DFT results

Calculations on InAlSb2 (P3m1) with PBEsol+D3(BJ) yield a hole effective mass (harmonic mean over directions) of 0.070 m_e. Calculations on Ni3Ag2CuSn2 (Pmm2) (biaxial ε∥ = +3%, (001) plane) with LDA yield a near-Fermi-level density of states (DOS, window half-width ≈ 0.2 eV) of 0.465 states/eV per atom, an energy relative to the unstrained structure of 3.104 meV per atom and an average of the two in-plane principal stresses (tension taken as positive) of 1.268 GPa. With PBEsol, we obtain for HfGeO4 (I4_1/a) (+3% biaxial strain in (001), no Poisson relaxation) an average of the two in-plane principal stresses (tension taken as positive) of 16.03 GPa. With LDA, we obtain for Sn2CGe (P-4m2) (at 1.5 GPa) (remark: without LO-TO splitting) a highest Γ-point phonon frequency of 501 cm-1. With PBE, we obtain for Pb2SnTiO6 (P4/mmm) (remark: doubtful) a conduction-band effective mass of 0.72 m_e. With PBEsol, we obtain for Ga8P3As3Sb2 (Pm) (+1.8% shear strain between [001] and [010]) an energy relative to the unstrained structure of 0.783 meV per atom and a shear stress of 0.604 GPa. With HSE06@PBE, we obtain for MgCdPb2O4 (P4mm) (at 6 GPa) a calculated lowest direct band-gap energy E_dir of 2.137 eV. With r2SCAN, we obtain for MnP-type NiGe (-1.6% [100] uniaxial strain) a volume of 13.2 A^3/atom. When unstrained NiGe (Pnma) is measured, the volume is 13.40 Å³/atom (diffraction). Calculations on NaLiNb2O6 (R3) (at 8 GPa) with PET-OMAD-S (machine-learned potential) yield a volume of 10.7 A^3/atom. Calculations on Mg2CdZnO4 (P3m1) with PBE yield a length of lattice vector a of 3.368 Å, a c lattice constant of 10.90 Å, a calculated density of 4.506 g/cm³, a mean nearest-neighbor separation of 2.015 Å, a shortest Cd–neighbor distance in the first coordination shell of 2.171 Å and a largest Cd–ligand distance in the first coordination shell of 2.256 Å. With PBE, we obtain for a free-standing 2D crystal of NbSnSe2Te2 a near-Fermi-level density of states (DOS, window half-width ≈ 0.2 eV) of 0.438 states/eV per atom. With SevenNet-l3i5 (machine-learned potential), we obtain for Ta4GeAlC2 (P-6m2) a heat of formation of -0.55 eV per atom.